In the lab, TiMgO3 (R-3) at ambient pressure shows a volume of 10.25 Å³/atom (diffraction). PBE predicts that ilmenite TiMgO3 (under an applied pressure of 5 GPa) has a volume of 10.2 Å³/atom.
PBEsol gives TaMo in Pm-3m a volume of 16.3 Å³/atom.
PET-OMat-S (machine-learned potential) predicts that GaAlPSb in Pmm2 (-3.6% uniaxial strain along [010]) has an energy relative to the unstrained cell of 10.59 meV/atom and a uniaxial stress, positive in tension of -3.699 GPa.
WC gives rutile RhO2 (at the lattice parameters of IrO2) a theoretical band gap of 0.00 eV.
In experiments on Ti2N (P42/mnm), the volume is 12.37 Å³/atom (diffraction). PBEsol predicts that anti-rutile Ti2N has a volume of 12.0 Å³/atom.
PBEsol predicts that InAlN2 in R-3m (remark: doubtful) has a mean lattice thermal conductivity at 300 K of 11.54 W/(m K), a lattice thermal conductivity across the c axis at 300 K of 11.41 W/(m K), a lattice thermal conductivity along the c axis at 300 K of 11.79 W/(m K) and a mean lattice thermal conductivity at 300 K with a single isotope of each element of 11.55 W/(m K).
PBEsol gives ceria (CeO2) (-1.5% (001) biaxial strain) (remark: doubtful) a mean electron effective mass of 3.03 m_e.
When unstrained CaS (Fm-3m) is measured, the volume is 23.03 Å³/atom (diffraction). PBEsol gives oldhamite (CaS) (+1.6% (111) biaxial strain) a volume of 22.9 Å³/atom.
PBEsol gives tungsten molybdenum carbide (WMoC) in P3m1, trigonal (at the lattice parameters of HfMoC) a density of states within about 0.2 eV of the Fermi level of 0.600 states/eV per atom, a mean Fermi velocity of 5.533 10⁵ m/s, a Drude plasma energy (mean over directions) of 6.150 eV, a Drude plasma energy (in the basal plane) of 5.761 eV, a Drude plasma energy (along c) of 6.863 eV and a resistivity times mean free path, ρλ (mean over directions) of 8.081 10⁻¹⁶ Ω m².
Experiment gives YIr2Si2 (P4/nmm) a volume of 16.12 Å³/atom (293 K, diffraction). MACE-MPA-0 (machine-learned potential) gives yttrium iridium silicide (YIr2Si2) in I4/mmm, tetragonal a volume of 16.6 Å³/atom.
PBE predicts that fluorite-type PtGa2 in Fm-3m (-2% biaxial strain in the (110) plane) has a density of states within about 0.2 eV of the Fermi level of 0.371 states/eV per atom, a mean Fermi velocity of 10.64 10⁵ m/s and a mean in-plane stress, positive in tension of -2.734 GPa.
r2SCAN predicts that the Cu-Al compound CuAl3 in I4/mmm, tetragonal has a phonon-limited resistivity at 300 K of 4.4 μΩ cm.